Simulation summary

We ran PBEsol+SOC on WCuNi6 (space group P4/mmm) and found that its N(E) within ~0.2 eV of EF is 0.759 states/eV per atom.
When WAs2 (space group I4/mcm) is calculated with r2SCAN, the volume per atom is 16.8 Å3/atom.
As measured, unstrained C16H11ClO (P1) has a volume of 10.22 Å³/atom (100 K, diffraction). We ran r2SCAN+D3(BJ) on C16H11ClO (space group P1) (+1.5% uniaxial strain along [010]) and found that its volume per atom is 9.9 Å3/atom.
We ran GLLB-SC on ordered K0.25Rb0.75LiTe (space group I4mm) (-1.5% (001) biaxial strain) and found that its electron band mass is 0.29 mₑ.
When RuAgCo2Al4 (space group I4/mmm) is calculated with HSE06, the ΔHf is -0.42 eV/atom.
When hexagonal Ge2Bi2Te5 (space group P-3m1) (-2.4% (0001) biaxial strain, out-of-plane dimension fixed) is calculated with PBEsol, the electron band mass is 0.14 mₑ.
In experiments on TiTe2 (P-3m1), the volume is 26.76 Å³/atom (diffraction). We ran HSE06+D3(BJ) on 1T-TiTe2 (space group P-3m1) and found that its volume per atom is 24.4 Å3/atom.
We ran MACE-MPA-0 (machine-learned potential) on Zn3N2 (space group I4/mmm) and found that its stiffness matrix element C44 is 20.80 GPa, its VRH Poisson's ratio is 0.387, its polycrystalline longitudinal elastic wave velocity vl is 5.334 km/s, its S-wave velocity of the polycrystalline material is 2.287 km/s and its elastic Debye temperature θD is 336.3 K.
Measurements on unstrained Fe (bcc, Im-3m) find a saturation moment per atom of 2.2 μB. When Fe (space group Fm-3m) (+1.2% shear strain between [001] and [110]) is calculated with rVV10, the net spin moment is 0.90 μB per atom.
When CdZnSe2 (space group Amm2) is calculated with PBEsol+SOC, the N(E) within ~0.2 eV of EF is 0.144 states/eV per atom.
We ran LDA on Nb2Cu3Al (space group P63/mmc) and found that its N(E) within ~0.4 eV of EF is 1.160 states/eV per atom and its maximum spin magnetic moment on a single atom is 0.000 μ_B.
We ran TPSS on a 2D sheet of Sb2S3 (uniaxial ε = -1.6% along the shortest lattice translation) and found that its calculated minimum direct band gap is 1.712 eV.
When Mn2Sr2CP2 (space group C2/m) is calculated with r2SCAN, the crystal density is 4.802 g cm⁻³, the mean NN distance is 2.197 Å, the cell length a is 10.83 Å, the lattice constant b is 3.859 Å, the c-axis lattice parameter is 7.117 Å and the angle between the a and c axes of the conventional cell is 123.4 degrees.
When Ga2Ta2Fe (space group P4/mbm) is calculated with PBEsol+DMFT, the largest screened d-shell local moment in the paramagnetic phase is 1.832 μ_B and the max. d-shell μ_inst is 2.319 μ_B.
We ran r2SCAN on Co4HfSc3 (space group Pmmm) (+1.5% (001) biaxial strain, out-of-plane dimension fixed) and found that its net spin moment is 0.20 μB per atom.
When Sn5SiGe6 (space group P3m1) (-3% (0001) biaxial strain) is calculated with r2SCAN, the relative change in the (0001) interplanar spacing is 1.391 %.
We ran SevenNet-l3i5 (machine-learned potential) on Bi2HgHf6 (space group P-62m) (remark: doubtful: it relaxed to a cell whose proportions differ from the given one's by over 8%) and found that its ΔHf is -0.08 eV/atom.
We ran PBEsol on Zn2HgPbSe4 (space group P3m1) and found that its volume per atom is 27.3 Å3/atom.
We ran PET-OMat-S (machine-learned potential) on AlCoNbLi (space group F-43m) (-1.6% [110] uniaxial strain) and found that its strain energy is 2.528 meV/atom and its uniaxial normal stress (compression negative) is -3.745 GPa.
We ran PBEsol on Sb2SeO6 (space group Ccce) and found that its electron band mass is 0.53 mₑ.
When Ir3Co (space group Pm-3m) (-1.2% (001) biaxial strain) is calculated with vdW-DF-C09, the volume per atom is 13.1 Å3/atom.
We ran r2SCAN on C15 V2Ta and found that its ΔHf is -0.12 eV/atom.
When Ga3Sb2 (space group R-3m) is calculated with r2SCAN, the N(E) within ~0.2 eV of EF is 0.437 states/eV per atom.
We ran MS-PBEl on Hf3GeO8 (space group I-42m) and found that its ΔHf is -3.02 eV/atom.
When InAu2PdCo (space group P3m1) (ε = +2% along [0001], all other strain components zero) is calculated with HSE06, the calculated bandgap energy is 0.00 eV.
When Cu5NiCo4 (space group Cm) is calculated with EAM (force field), the bulk elastic modulus is 136 GPa.
We ran HSE06 on In4AuY5 (space group P4/mmm) (remark: doubtful: it includes the strain energy of another functional's geometry) and found that its ΔHf is -0.67 eV/atom.
As measured, unstrained InSb (F-43m) has a volume of 33.98 Å³/atom (diffraction). When InSb (space group Cmcm) (+2% (100) biaxial strain) is calculated with MS-PBEl, the volume per atom is 28.9 Å3/atom.
When ordered AgInS0.5Te1.5 (space group C2) (under 3 GPa pressure) is calculated with HSEsol, the calculated minimum direct band gap is 1.082 eV.
When Zn2PbMg2Te5 (space group I-4m2) is calculated with HSE06, the crystal density is 4.980 g cm⁻³, the mean NN distance is 2.765 Å, the cell length a is 4.514 Å, the c-axis lattice parameter is 33.53 Å and the mean Pb-site bond distance (CN = 4) is 3.130 Å.
When ZnCa (space group Pm-3m) is calculated with PBEsol, the bulk elastic modulus is 38 GPa.
When Hf3SbN (space group Pm-3m) is calculated with r2SCAN, the N(E) within ~0.2 eV of EF is 1.260 states/eV per atom.